Computed values

## Pb4Ni3La4 in R3
PBEsol results
electronic DOS in a window of about ±0.4 eV centered on the Fermi energy: 0.785 states/eV per atom

## Cd4Mg2S5Se in Cm, neutral magnesium self-interstitial (Mg_i), simulation box of 36 atoms
HSE06 results
remark: doubtful
computed largest energy gap near the Fermi level: 1.717 eV
cell spin magnetic moment: 0.000 Bohr magnetons

## orthorhombic CuGeO3 in Pmma, Au substituting for Ge, 1 in 6
HSE06 results
remark: not the ground state; doubtful: the cells may be in different spin or electronic states, so their differences needn't come from the stated change
computed largest energy gap near the Fermi level: 1.537 eV
computed gap between the highest occupied and lowest unoccupied levels: 1.348 eV
cell spin magnetic moment: 3 Bohr magnetons
measured: undoped CuGeO3 (Pmma): optical gap = 3.5 eV (roughly, at an unstated temperature, from the absorption edge)

## R-Nb2O5 in C2/m, (010) surface, 7.6 Å film
HSE06 results
ionization potential: 7.6 eV
measured: Nb2O5 (phase not stated): ionisation energy = 7.79 eV